Formula; Space group; System; Functional; Remark; Result; lab value
B4HoRu2Sc; Pmn2_1; -; r2SCAN; -; "theoretical density 8.04 g/cm³; decomposition energy ΔEd (compound minus competing phases) 21 meV per atom; N(EF) 0.57 per eV per atom"; -
orthorhombic LaInO3; Pnma; -; r2SCAN; -; bulk modulus K 159 GPa; -
AsCuTe; C2/c; (110) surface; r²SCAN+rVV10; -; ionization potential (IP) 5.1 eV; -
Sc2O; Pn-3m; (111) surface; r²SCAN+rVV10; -; WF 3.1 eV; -
Cs2Se4W; Pnma; -; r²SCAN+rVV10; -; formation enthalpy -1.0 eV/atom; -
columbite-type O2Sn; -; -; r²SCAN+rVV10; -; mean atomic volume 12 A^3/atom; O2Sn (P42/mnm): volume 11.91 Å³/atom (diffraction)
Ag2CdGeS4; Pna21; -; r2SCAN; -; mean atomic volume 23 A^3/atom; -
stumpflite (PtSb); -; -; r2SCAN; -; "theoretical density 12.57 g/cm³; decomposition energy ΔEd (compound minus competing phases) 10 meV per atom; cohesive energy 4.52 eV/atom; N(EF) 0.43 per eV per atom"; -
Al2Be2CS2Se; P-4m2; -; HSE06; -; calculated Eg (direct) 3.04 eV; -
NiO6PtRh2; R3; temperature: 300; r²SCAN+U; -; "four-phonon scattering fraction for heat-carrying modes at room temperature from the Boltzmann transport equation with r2SCAN+U 2.3 %; Λ50 (r2SCAN+U phonon BTE, 300 K) 183.4 nm"; -
Nb3V3O8; P2/m; (10-1) surface; r²SCAN+U; -; E_surf 1.5 J/m2; -
N3O10RbTi; P2_1; -; r²SCAN+rVV10; without LO-TO splitting; highest phonon wavenumber at q = 0 (without LO–TO splitting) 1619 1/cm; -
AlLi5Os4Sn5Zr5; I-4; -; r²SCANh; -; net magnetic moment μ 0.0 μB/atom; -
Ag2Na; Fd-3m; (111) surface; r2SCAN; -; E_surf 0.7 J/m2; -
KMo2N12NbSi6; P6_3/mcm; -; r2SCAN; -; "G 61 GPa; modulus of elasticity in tension 156 GPa"; -
Cu2O5Y2; Pmmn; -; r²SCAN+U; -; formation enthalpy -2.5 eV/atom; Cu2O5Y2 (Pna21): formation enthalpy -2210 kJ/mol, or -2.545 eV/atom (powder, 298.15 K)
MnP-type PdSi; -; -; r2SCAN; -; r2SCAN resistivity of a square wire of width 8 nm at room temperature 20.4 μΩ cm; -
GeO; P212121; -; r2SCAN; -; mean atomic volume 15 A^3/atom; -
cubic O3SrTi; Pm-3m; -; r2SCAN; -; "theoretical density 5.11 g/cm³; decomposition energy ΔEd (compound minus competing phases) -46 meV per atom; cohesive energy 6.45 eV/atom"; density 5.13 g/cm³ (synthetic)
Sn3Ta2Zr3; P6_3/mcm; -; r2SCAN; -; net magnetic moment μ 0.0 μB/atom; -
Mo2O5; Cmm2; -; r²SCAN+U; -; "G 53 GPa; modulus of elasticity in tension 140 GPa"; -
AgAuBeGeTe4; I-4; -; HSE06+D3; -; net magnetic moment μ 0.0 μB/atom; -
Na6Ni3Si46; Pm-3; -; HSE06; -; calculated band gap Eg 0.0 eV; -
Au7Cs3; P-1; (001) surface; r²SCAN+rVV10; -; WF 1.6 eV; -